First-principles data

In5Bi2Te (Fmm2, orthorhombic) | Meep, on r2SCAN | wire-grid polarizer extinction ratio at 193 nm 7.2 dB | pass-axis transmittance of the wire grid at 193 nm 26 %
PdAuPb4 (P4/nbm, tetragonal) | r2SCAN | calculated band gap E_g 0.00 eV
Sc3Pd4Ge4 (Immm, orthorhombic) | r2SCAN+rVV10 | V/N 16.9 A^3/atom
inverse spinel NiFe2O4 (Imma, orthorhombic) | r2SCAN+U | Debye sound velocity 4.21 km/s | fastest elastic wave speed in any crystal direction 7.76 km/s | lowest elastic wave velocity along any direction 3.31 km/s | longitudinal acoustic impedance of the polycrystalline aggregate 39.9 MRayl | κ_min (Cahill, 300 K) 1.35 W m⁻¹ K⁻¹
Cu4MnTe4 (I-42m, tetragonal) | r2SCAN | ΔE_f -0.19 eV/atom
Na2Sn(BO3)2 (R-3), (0001) surface | r2SCAN | surface formation energy 0.40 J m-2
CdGa4O7 (C2/c, monoclinic) | Boltzmann equation in r2SCAN | ratio of coherence conductivity κ_c to total lattice thermal conductivity κ_L at 300 K (BTE with the r2SCAN functional) 8.45 % | ratio of κ_L in the most conductive direction to that in the least conductive at 300 K (Boltzmann transport, r²SCAN) 1.65 | worst-direction phonon thermal conductivity k_ph at 300 K (Boltzmann transport, r2SCAN) 4.26 W m⁻¹ K⁻¹ | average relative linewidth ⟨Γ/ω⟩ at 300 K from the r2SCAN phonon Boltzmann equation 1.46 % | directionally averaged lattice contribution to the thermal conductivity at 300 K (DFT, r2SCAN) 5.34 W m⁻¹ K⁻¹
chalcopyrite-type BeSiP2 | full matrix elements in PBEsol, on HSE06's bands | electron mobility calculated with full electron–phonon matrix elements 560 cm²/Vs | μ_h from full matrix elements 320 cm²/Vs
Si(CN2)2 (Pn-3m, cubic) | r2SCAN | ΔE_f -0.21 eV/atom
AgCu2PS4 (I-42m, tetragonal) | r2SCAN | calculated band gap E_g 1.63 eV
double perovskite Sr2NiMoO6 (I4/m, tetragonal) | r2SCAN+U | calculated smallest direct gap 2.58 eV | calculated band gap with SOC 2.58 eV; vs measured: Sr2NiMoO6 (I4/m): band gap 2.1 eV (nanostructure, optical absorption)
MgAg6Sn (Pmm2), (100) surface | r2SCAN | surface formation energy 0.81 J m-2
CdZn2O3 (Cmc21, orthorhombic), temperature: 300, grain: 20 | r2SCAN | LTC in the direction of easiest heat flow at 300 K from the phonon Boltzmann equation at the r2SCAN level 13.56 W m⁻¹ K⁻¹ | isotopically pure average lattice thermal conductivity at 300 K (r2SCAN, BTE) 12.06 W m⁻¹ K⁻¹ | four-phonon contribution to the total scattering rate of heat-carrying phonons at 300 K (BTE, r2SCAN) 11.0 % | phonon mean free path at 50% cumulative lattice thermal conductivity at 300 K (BTE, r2SCAN) 65.5 nm | κ_ph,a (300 K, r2SCAN BTE) 10.29 W m⁻¹ K⁻¹ | b-axis lattice thermal conductivity at 300 K from the Boltzmann transport equation with r2SCAN 10.83 W m⁻¹ K⁻¹
Cu2ZnSiSe2S2 (C2, monoclinic) | HSE06, with r2SCAN's spin-orbit correction | calculated photodiode band gap 2.05 eV
Sr2Sc2(B2O5)(BO3)2 (P-1) | r2SCAN0 | total magnetic moment per atom 0.00 μB/atom
Gd2Ti2O5S2 (I4/mmm, tetragonal) | Boltzmann equation in r2SCAN (remark: without scattering by spins) | ratio of κ_L in the most conductive direction to that in the least conductive at 300 K (Boltzmann transport, r²SCAN) 2.78 | κ_lat along the lowest-conductivity axis (T = 300 K, r²SCAN) 2.98 W m⁻¹ K⁻¹ | orientation-averaged phonon thermal conductivity at 300 K from r²SCAN Boltzmann transport calculations 6.51 W m⁻¹ K⁻¹